Calculated properties

rev-vdW-DF2 gives InGaS2Se [Cmc21] a calculated smallest direct gap of 1.339 eV.

LDA gives ZrVNi<sub>2</sub>Si<sub>4</sub> [No. 99] a calculated band gap of 0.00 eV.

GGA-PBEsol predicts that chalcopyrite ZnSnP<sub>2</sub> [No. 122] ((001)-plane biaxial strain: -2%) has a median energy of the optical transitions of 3.827 eV, an energy relative to the unstrained cell of 6.492 meV/atom and a mean in-plane stress, positive in tension of -2.331 GPa.

GGA-PBEsol predicts that Mg<sub>4</sub>Pt<sub>3</sub>Al [No. 123] has a density of states within about 0.2 eV of the Fermi level of 0.318 states/eV per atom.

HSE06 gives BaLaNO [No. 160] ((0001)-plane biaxial strain: -0.8%) a calculated band gap of 1.88 eV.

MACE-MPA-0 (machine-learned potential) predicts that Ir<sub>4</sub>Al<sub>5</sub> [No. 2] has a shear modulus (Hill average) of 60.86 GPa, a Young's modulus (Hill average) of 163.7 GPa, a Poisson's ratio (Hill average) of 0.345, a longitudinal speed of sound in a polycrystal of 4.683 km/s, a transverse speed of sound in a polycrystal of 2.279 km/s and an elastic Debye temperature of 314.6 K.

PET-MAD-S 1.6+D3(BJ) (machine-learned potential) gives C<sub>16</sub>F<sub>8</sub>I<sub>2</sub> [No. 14] (at a pressure of 8 GPa) a volume of 11.6 Å³ per atom. Experimentally, C16F8I2 (P21/c) at ambient pressure has a volume of 15.33 Å³/atom (123 K, diffraction).

HSE06 gives AuCuBi<sub>2</sub>O<sub>2</sub>Se<sub>2</sub> [No. 115] (remark: doubtful: it includes the strain energy of another functional's geometry) a formation energy of -0.61 eV per atom.

PBEsol+DMFT predicts that Mn<sub>3</sub>CoSn<sub>4</sub> [No. 123] has a largest lasting moment of a d shell in the paramagnet of 3.132 μB and a largest instantaneous moment of a d shell of 3.353 μB.

GGA-PBEsol gives HgAsSb [P3m1] (-1% biaxial strain in the (0001) plane) a volume of 24.7 Å³ per atom.

GW (G0W0@r2SCAN) gives MoS<sub>2</sub> [No. 187] a calculated band gap of 1.45 eV.

r²SCAN gives Cs2BaGe2Te4 [C2/m] a hole mass (harmonic mean over directions) of 0.602 m_e.

WC gives TaCo<sub>4</sub>Ti<sub>5</sub> [No. 123] a density of states within about 0.2 eV of the Fermi level of 1.118 states/eV per atom.

PET-OMat-S (machine-learned potential) gives TiTa<sub>4</sub>Fe<sub>5</sub> [No. 123] ((001)-plane biaxial strain: -2.4%) an energy relative to the unstrained cell of 14.27 meV/atom and a mean in-plane stress, positive in tension of -6.721 GPa.

HSE06+D3 predicts that CO<sub>2</sub> [No. 62] (remark: without LO-TO splitting) has a highest zone-center phonon frequency of 2479 cm⁻¹. In the lab, CO2 (alpha-CO2 (cubic), Pa-3) shows a highest zone-centre phonon of 2344 cm⁻¹ (film, 65 K, infrared transmission spectroscopy).

GGA-PBEsol gives Pb<sub>5</sub>C<sub>3</sub>Ge<sub>2</sub> [No. 156] a volume of 23.3 Å³ per atom.